Simulation summary

Compound, Symmetry, Case, Theory, Remark, B_0 [GPa], measured
rhombohedral ordered HgS₀.₆Se₀.₂Te₀.₂, R3m, -, Stillinger-Weber (force field), -, 58, -
tetragonal Sr₂TiMnO₆, P4/mmm, -, LDA, not the ground state, 204, -
4H-Ge, -, P63/mmc starting geometry, RPBE, -, 54, "Ge (diamond cubic, Fd-3m): bulk modulus 77 GPa"
Ba3ZrNb2O9, P4/mmm, -, SevenNet-l3i5 (machine-learned potential), -, 154, -
cubic Zn₂Ta₂O₇, Fd3̄m, -, PBEsol, -, 149, -
orthorhombic CaZrRh₂In₁₀, Pmmm, -, PET-MAD-S 1.6 (machine-learned potential), -, 68, -
tetragonal ordered Cd₀.₅Zn₀.₅Te, I4̄2d, -, PBE, -, 40, -
ZrNb2Mo3Co7, R3m, -, SevenNet-l3i5 (machine-learned potential), -, 227, -
cubic LaIn₃, Pm3̄m, -, PET-OMat-S (machine-learned potential), -, 48, -
tetragonal Li₂Be₂CTe, P4mm, -, PET-OMat-S (machine-learned potential), doubtful: it relaxed to a cell whose proportions differ from the given one's by over 8%, 72, -
tetragonal HfTi₂N₃, I4/mmm, -, PET-MAD-S 1.6 (machine-learned potential), -, 239, -
cubic CaSnO₃, -, -, PBE, -, 148, "CaSnO3 (GdFeO3-type perovskite, Pnma): bulk modulus 163 GPa (isothermal, from high-pressure compression)"
AlSb, -, in the GaSb lattice, MACE-MPA-0+D3(BJ) (machine-learned potential), -, 64, "unstrained AlSb (4-coordinated, F-43m): bulk modulus 57.3 GPa"
orthorhombic ordered GaP₀.₂₅Sb₀.₇₅, Pmm2, in the In₄PSb₃ lattice, PBEsol, -, 18, -
Mn3Co3Ga2, R-3m, -, MACE-MPA-0 (machine-learned potential), -, 128, -
monoclinic CdSnGe₂O₇, C2, -, MACE-MPA-0+D3(BJ) (machine-learned potential), -, 125, -